Crystal & Symmetry & System & measured & Method & Remark & Result \\
\hline
B2 ScAl & No. 221 & -1.5% (001) biaxial strain & - & PBEsol & - & crystallographic density D_x 3.215 g cm⁻³; average nearest-neighbor distance ⟨d_NN⟩ 2.891 Å; shortest center-to-vertex distance in the Sc coordination polyhedron 2.891 Å; longest center-to-vertex distance in the Sc coordination polyhedron 2.891 Å; out-of-plane strain ε_⊥ for the (001) orientation 2.398 % \\
In3Cu5O4 & No. 5 & +2.25% biaxial (100) strain at constant perpendicular cell length & - & PBE & - & energy relative to the unstrained structure 2.335 meV/atom; avg. in-plane stress (+ = tension) 1.426 GPa \\
ordered Sn0.2Si0.8C & No. 160 & +1.2% (10-10) biaxial strain & - & GFN1-xTB (tight binding) & - & average volume per atom 11.9 Å^3/atom \\
Ni3Te2 & No. 11 & +1% (001) biaxial strain & unstrained Ni3Te2 (P21/m): volume = 17.41 Å³/atom (diffraction) & PBEsol & - & average volume per atom 16.8 Å^3/atom \\
WN2 & No. 194 & - & - & PBEsol+SOC & - & computed min. direct gap 1.515 eV \\
Mn3SnC & No. 115 & - & - & optB88-vdW & - & heat of formation 0.00 eV/atom \\
ZrSiN2O & Cc & on the lattice of GeSiN2O & - & rev-vdW-DF2 & - & electron band mass 1.67 m_e \\
Ta2O5 & No. 25 & +1% (100) biaxial strain & - & PBE & - & m_h* (harmonic average over directions) 1.940 m_e; energy relative to the unstrained structure 3.431 meV/atom; avg. in-plane stress (+ = tension) 4.526 GPa \\
SnPtTe4 & No. 10 & -2% strain applied along the [010] axis & - & PBE+D3(BJ) & - & D(E) averaged from about 0.2 eV below to about 0.2 eV above E_F 0.374 states/eV per atom; energy relative to the unstrained structure 2.725 meV/atom; uniaxial normal stress (compression negative) -1.522 GPa \\
SrCu2As2 & No. 164 & - & - & SevenNet-l3i5 (machine-learned potential) & - & average volume per atom 21.3 Å^3/atom \\
ZrNbCN & No. 123 & - & - & PBEsol & without LO-TO splitting & highest-frequency Γ mode without LO–TO splitting 594 cm⁻¹ \\
rock salt HfN & - & - & volume = 11.53 Å³/atom (diffraction) & optB88-vdW & - & average volume per atom 11.6 Å^3/atom \\
SnBiSbTe4 & - & sheet & - & HSE06@PBE & - & computed bandgap energy 0.87 eV \\
Pd3NiGe2Si2 & No. 6 & - & - & MACE-MPA-0 (machine-learned potential) & - & shear modulus (VRH average) 52.92 GPa; isotropic Young's modulus in the Voigt–Reuss–Hill (VRH) scheme 139.7 GPa; Poisson's ratio (Voigt–Reuss–Hill average) 0.320; longitudinal acoustic velocity (polycrystalline average) 4.969 km s⁻¹; speed of sound (shear waves, polycrystal) 2.559 km s⁻¹; elastic Debye temperature θ_D 346.8 K \\
ordered In0.2Al0.8P & No. 160 & - & - & PBE & - & m_h* (harmonic average over directions) 0.370 m_e; shear modulus (VRH average) 43.09 GPa; isotropic Young's modulus in the Voigt–Reuss–Hill (VRH) scheme 109.0 GPa; C11 142.6 GPa; C12 48.59 GPa \\
Ti4Si3Ge & P2/m & -0.8% uniaxial strain along [001] & - & SevenNet-l3i5 (machine-learned potential) & doubtful & average volume per atom 15.0 Å^3/atom \\
ordered Ta0.5Nb0.5Ru3 & No. 123 & - & - & PET-OMat-S (machine-learned potential) & - & lowest ω_opt(Γ) (< 0 if imaginary) 101.0 cm⁻¹ \\
GaAl5P6 & No. 8 & +2% (100) biaxial strain & - & PET-MAD-S 1.6 (machine-learned potential) & - & average volume per atom 20.9 Å^3/atom \\
Ni4N & No. 215 & - & - & LDA & doubtful: it includes the strain energy of another functional's geometry & heat of formation 0.08 eV/atom \\
rhombohedral BaTiO3 & No. 160 & -3% strain applied along the [0001] axis & - & rigid-ion Morse (force field) & doubtful & energy relative to the unstrained structure 11.59 meV/atom; uniaxial normal stress (compression negative) -9.677 GPa \\
Se & No. 152 & - & C33 = 74.1 GPa (hexagonal, single crystal, 300 K), C44 = 18.3 GPa (at room temperature, on a single crystal), Poisson's ratio = 0.27 (from measured elastic constants, ultrasonic), longitudinal speed of sound = 3350 m/s (293 K), Debye temperature = 151.7 K (0 to 4.5 K, calorimetric); Se (amorphous): transverse speed of sound = 0.96 km/s (290 K) & PBE+SOC & doubtful: it relaxed to a cell whose proportions differ from the given one's by over 8% & C33 69.62 GPa; C44 11.30 GPa; Poisson's ratio (Voigt–Reuss–Hill average) 0.224; longitudinal acoustic velocity (polycrystalline average) 1.991 km s⁻¹; speed of sound (shear waves, polycrystal) 1.187 km s⁻¹; elastic Debye temperature θ_D 126.1 K \\
SnZnO2 & P4mm & - & - & optB88-vdW & - & m_h* (harmonic average over directions) 1.148 m_e \\
hexagonal La2O3 & P-3m1 & +3% biaxial strain in the (0001) plane & unstrained La2O3 (Ia-3): volume = 18.62 Å³/atom (diffraction) & PBE & - & average volume per atom 17.0 Å^3/atom \\
beta-GaAlO3 & - & +1.5% (001) biaxial strain & - & PBEsol & - & longest center-to-vertex distance in the Ga coordination polyhedron 2.086 Å \\